PET-OMat-S (machine-learned potential) predicts that Mn1 Pd6 Ta1 (space group P-6m2, #187) has a bulk modulus of 138 GPa.

DFT (r2SCAN) predicts that Nb17O47 (space group P2/m) has a density of states within about 0.4 eV of the Fermi level of 0.521 states/eV per atom.

DFT (PBEsol) gives CsKNa2Te2 (space group I-4m2) a formation energy of -1.0 eV per atom.

Experimentally, unstrained Se2 Ta1 (P63/mmc) has a volume of 21.58 Å³/atom (diffraction). rev-vdW-DF2 gives Se2 Ta1 (space group R-3m, #166) (+0.8% uniaxial strain along [1-100]) a volume of 22 Å³ per atom.

PET-MAD-S 1.6 (machine-learned potential) predicts that Ag2 Al1 Cl6 Na1 (space group R3, #146) has a volume of 23 Å³ per atom.

r2SCAN+rVV10 gives Au2 Ni3 Pd1 Ta2 (space group I212121, #24) (remark: doubtful: it includes the strain energy of another functional's geometry) an energy relative to the C222 order of -25.76 meV/atom.

G0W0+BSE gives MgLa2SiO6 (space group R-3) a refractive index at 589 nm with excitons of 2.091.

PBEsol+D3 gives Cs1 F6 K1 Te1 (space group P312, #149) a volume of 23 Å³ per atom.

LAK gives NbB (space group Pnma) a density of states within about 0.4 eV of the Fermi level of 0.211 states/eV per atom.

mTASK gives Na5InF8 (space group I-4) a mean electron effective mass of 1.06 electron masses.

hybrid DFT (HSE06) predicts that F1 Mn1 N1 (space group Pmn21, #31) (at 4 GPa) has a theoretical smallest direct gap of 1.316 eV and a largest spin moment on one atom of 2.812 μB.

PET-OMat-S (machine-learned potential) gives Li1 Pt3 Sn4 Sr2 (space group P-4m2, #115) a volume of 24 Å³ per atom.

DFT (r2SCAN) gives Mg4MnPd5 (space group P4/mmm) (remark: not the ground state) a spin polarisation near the Fermi level of -5.82 % and a largest spin moment on one atom of 4.248 μB.

LAK gives CoPtSi4 (space group P4/mmm) a density of states within about 0.2 eV of the Fermi level of 0.198 states/eV per atom.

Experiment gives Ba1 O5 Ti2 (C2) an optical gap of 3.4 eV (roughly, at an unstated temperature, from the optical absorption edge, on a single crystal). hybrid DFT (HSE06) predicts that Ba1 O5 Ti2 (space group Pnma, #62) has a theoretical band gap of 4.5 eV.

DFT (r2SCAN) gives Al4 Co5 (space group I4/mmm, #139) a net magnetic moment of 0.8 μB per atom.

hybrid DFT (HSE06) predicts that MgAgCl3 (space group R-3) has a lattice constant a of 6.551 Å, a lattice constant c of 18.35 Å, a density of 3.485 g/cm³ and a mean distance to the nearest neighbour of 2.528 Å.

DFT (r2SCAN) predicts that Ba3 C3 N3 Rh1 (space group P63/m, #176) has a mean electron effective mass of 0.71 electron masses.

DFT (r2SCAN) gives Ca2 O4 Si1 (space group P21/m, #11) (remark: doubtful) a hole mass (harmonic mean over directions) of 2.792 m_e.

hybrid DFT (HSE06) gives NaMoIn2F6 (space group P4/mmm) (P4/mmm order with 67% unlike pairs) a density of 4.645 g/cm³ and a mean distance to the nearest neighbour of 2.269 Å.

PET-OMAD-S (machine-learned potential) gives As1 B4 Ga1 Sb4 (space group Cm, #8) a volume of 19 Å³ per atom.

r2SCAN+rVV10 predicts that MoTlOCl4 (space group C2) (+3% uniaxial strain along [001]) has a lattice constant a of 11.74 Å, a lattice constant b of 3.993 Å, a lattice constant c of 7.562 Å, a density of 4.591 g/cm³, a mean distance to the nearest neighbour of 2.294 Å and a shortest distance from O to its first shell of neighbours of 1.697 Å.

DFT (r2SCAN) gives Ag1 Mg1 S4 Zn2 (space group Ama2, #40) a bulk modulus of 68 GPa.

hybrid DFT (HSE06) gives Al8 W1 (space group I4/mmm, #139) (+2% biaxial strain in the (001) plane, other dimensions held) a theoretical band gap of 0.0 eV.